Simulation summary

[vdW-DF3-opt1] tetragonal ZrMo2N3 (space group P4/mmm): cell volume per atom = 10.7 A^3/atom
[SevenNet-0 (machine-learned potential)] tetragonal HfCd (space group P4/nmm): cell volume per atom = 21.9 A^3/atom
[PBEsol] Mg3Sc2Ru (space group P4/mmm): cell volume per atom = 20.6 A^3/atom
[PET-OMAD-S (machine-learned potential)] cubic Ti3In (space group Pm-3m): cell volume per atom = 17.4 A^3/atom
[HSE06] monoclinic Hf6Al3CN2 (space group C2/m): cell volume per atom = 16.0 A^3/atom
[PBEsol] V3Pd4 (space group P6/mmm): cell volume per atom = 13.8 A^3/atom
[HSE06] orthorhombic Ba2ZnO3 (space group Pnma): cell volume per atom = 17.2 A^3/atom [lab value: Ba2ZnO3 (C2/c): volume = 17.36 Å³/atom (diffraction)]
[MS2] hexagonal HfZr2B6 (space group P6/mmm): cell volume per atom = 10.0 A^3/atom
[Stillinger-Weber (force field)] orthorhombic ZnSe (space group Cmc21): cell volume per atom = 22.8 A^3/atom [lab value: ZnSe (F-43m): volume = 22.76 Å³/atom (diffraction)]
[r2SCAN] cubic Cs2AgTlF6 (space group Fm-3m): cell volume per atom = 19.2 A^3/atom
[PBEsol] trigonal CsRbLiInH6 (space group P3m1), (0001) biaxial strain, ε = -0.8%: cell volume per atom = 16.1 A^3/atom
[PET-MAD-S 1.6 (machine-learned potential)] tetragonal NaClF (space group I4/mmm): cell volume per atom = 17.0 A^3/atom
[PBEsol] tetragonal Ba2Ca3Bi2O2 (space group P-4m2): cell volume per atom = 27.8 A^3/atom
[PBEsol] NaIn3P2Se2 (space group P-4m2): cell volume per atom = 27.8 A^3/atom
[HSE06] orthorhombic YNiB2 (space group Amm2): cell volume per atom = 13.6 A^3/atom
[r2SCAN] tetragonal AgBGeO4 (space group I-4): cell volume per atom = 11.6 A^3/atom